Computed values

Within r²SCAN+U, Li2TiMoO6 (R3) is found to have a calculated minimum direct band gap of 3.16 eV.
rhombohedral Ag2CrIO6 (#146) was studied in HSE06 hybrid DFT, where its calculated minimum direct band gap equals 2.04 eV.
Within HSEsol, orthorhombic BeAl3As3Se (#31) is found to have a calculated minimum direct band gap of 2.41 eV and a mass per unit volume of 3.88 g/cm³.
Within HSE06 hybrid DFT, monoclinic LaV3O9 (#11) is found to have a calculated minimum direct band gap of 4.22 eV.
trigonal BiC2H2TeCl (#143) was studied in HSE06 hybrid DFT, where its calculated minimum direct band gap equals 0.46 eV.
Within HSE06 hybrid DFT, rhombohedral SrCdHf2N4 (#166) is found to have a calculated minimum direct band gap of 2.70 eV.
Within HSE06 hybrid DFT, cubic La3Au3Sb4 (#220) is found to have a calculated minimum direct band gap of 1.02 eV. As measured, La3Au3Sb4 (I-43d) has a smallest direct gap of 0.7 eV (polycrystal, optical reflectivity).
Within HSE06 hybrid DFT, trigonal KYMg4Se4S2 (#164) is found to have a calculated minimum direct band gap of 3.09 eV.
Within HSE06 hybrid DFT, CuPt-type InGaP2 is found to have a calculated minimum direct band gap of 1.48 eV, a calculated band gap in the presence of spin-orbit coupling of 1.45 eV, a mass per unit volume of 4.45 g/cm³ and an energy above the convex hull of competing phases of 40 meV per atom. Experimentally, it has a band gap of 1.85 eV (CuPt-ordered, 298 K, ordered alloy, smallest gap observed) and a band gap of 1.8 eV (CuPt-ordered, 298 K, approximate, spontaneously ordered sample).
Within HSE06 hybrid DFT, CdZnI4 (I41cd) is found to have a calculated minimum direct band gap of 3.50 eV.
orthorhombic Sn3Te2Se (#62) was studied in HSE06 hybrid DFT, where its calculated minimum direct band gap equals 0.55 eV.
Within r²SCANh, monoclinic Zn2Ge2AsP3 (#5) is found to have a calculated minimum direct band gap of 2.00 eV, a calculated band gap in the presence of spin-orbit coupling of 1.81 eV, a mass per unit volume of 4.51 g/cm³ and an energy above the convex hull of competing phases of 4 meV per atom.